Computed values

Ag2HgBr3Cl in Cm by hybrid DFT (HSE06) → calculated least direct gap 1.95 eV, calculated band gap with spin-orbit coupling 1.90 eV, calculated least direct gap with spin-orbit coupling 1.92 eV
KBeTiTe3 in P21/m by hybrid DFT (HSE06) → calculated least direct gap 0.78 eV
rhombohedral SnMnK<sub>2</sub>F<sub>6</sub> in R-3, No. 148 by hybrid DFT (HSE06) → calculated least direct gap 4.15 eV, calculated band gap with spin-orbit coupling 4.07 eV
monoclinic USr<sub>2</sub>F<sub>8</sub> in C2/m, No. 12 by hybrid DFT (HSE06) → calculated least direct gap 3.74 eV
triclinic C<sub>8</sub>H<sub>8</sub>Ag<sub>2</sub>CoN<sub>6</sub>O<sub>11</sub> in P-1, No. 2 by hybrid DFT (HSE06) → calculated least direct gap 3.48 eV
orthorhombic LiMoO<sub>6</sub>As in Pna2<sub>1</sub>, No. 33 by hybrid DFT (HSE06) → calculated least direct gap 4.13 eV, calculated band gap with spin-orbit coupling 4.10 eV
hexagonal Y<sub>2</sub>O<sub>2</sub>Te in P6<sub>3</sub>/mmc, No. 194 by DFT (r2SCAN) → calculated least direct gap 1.13 eV, calculated band gap with spin-orbit coupling 0.81 eV
grumiplucite (Bi2HgS4) in C2/m by r2SCAN+rVV10 → calculated least direct gap 1.29 eV, calculated band gap with spin-orbit coupling 0.98 eV; vs expt.: band gap = 1.41 eV (powder, diffuse reflectance)
monoclinic GaBaLiN<sub>2</sub> in C2/m, No. 12 by hybrid DFT (HSE06) → calculated least direct gap 1.82 eV, calculated band gap with spin-orbit coupling 1.82 eV
trigonal WTlRbCl<sub>6</sub> in P-31c, No. 163 by r2SCAN+U+rVV10 → calculated least direct gap 1.75 eV, calculated band gap with spin-orbit coupling 1.54 eV
trigonal Mo<sub>2</sub>TbRbO<sub>8</sub> in P-3m1, No. 164 by hybrid DFT (HSE06) (remark: 4f levels left out) → calculated least direct gap 5.57 eV
tetragonal Eu<sub>2</sub>SrSbI<sub>3</sub> in P4/mmm, No. 123 by hybrid DFT (HSE06) → calculated least direct gap 1.08 eV
Rb2YNp3O12 in P-1 by r2SCAN+U → calculated least direct gap 1.52 eV, calculated band gap with spin-orbit coupling 1.12 eV
orthorhombic CrLi<sub>3</sub>F<sub>6</sub> in Pna2<sub>1</sub>, No. 33 by hybrid DFT (HSE06) → calculated least direct gap 6.05 eV
monoclinic PtCuLa<sub>2</sub>O<sub>6</sub> in P2<sub>1</sub>/m, No. 11 by r2SCAN+U → calculated least direct gap 1.20 eV, calculated band gap with spin-orbit coupling 1.14 eV
cubic Zn<sub>3</sub>CdTe<sub>4</sub> in P-43m, No. 215 by GW (G0W0@r2SCAN) → calculated least direct gap 2.28 eV, quasiparticle weight at valence top 0.78, quasiparticle weight at conduction bottom 0.80, calculated band gap with spin-orbit coupling 2.01 eV, calculated least direct gap with spin-orbit coupling 2.01 eV
monoclinic EuFe<sub>4</sub>Cm<sub>3</sub>O<sub>12</sub> in Pm, No. 6 by hybrid DFT (HSE06) → calculated least direct gap 2.41 eV
orthorhombic Nb<sub>4</sub>CsBr<sub>11</sub> in Pmma, No. 51 by hybrid DFT (HSE06) → calculated least direct gap 1.14 eV, calculated band gap with spin-orbit coupling 1.08 eV
cubic IrThK<sub>2</sub>O<sub>6</sub> in Fm-3m, No. 225 by hybrid DFT (HSE06) → calculated least direct gap 1.56 eV
monoclinic AgTl<sub>3</sub>Te<sub>2</sub> in P2<sub>1</sub>/c, No. 14 by hybrid DFT (HSE06) → calculated least direct gap 1.14 eV, calculated band gap with spin-orbit coupling 0.71 eV, calculated least direct gap with spin-orbit coupling 0.84 eV
tetragonal UPdNiO<sub>6</sub> in P4<sub>2</sub>nm, No. 102 by hybrid DFT (HSE06) → calculated least direct gap 2.44 eV, calculated band gap with spin-orbit coupling 2.29 eV
monoclinic Na<sub>2</sub>AsI<sub>5</sub> in Cm, No. 8 by r2SCAN+rVV10 → calculated least direct gap 1.31 eV, calculated band gap with spin-orbit coupling 1.03 eV
orthorhombic AuRbPo in Pmma, No. 51 by hybrid DFT (HSE06) → calculated least direct gap 1.39 eV, calculated band gap with spin-orbit coupling 0.93 eV, calculated least direct gap with spin-orbit coupling 1.08 eV
orthorhombic PtRb<sub>2</sub>FrO<sub>4</sub> in Immm, No. 71 by hybrid DFT (HSE06) → calculated least direct gap 2.22 eV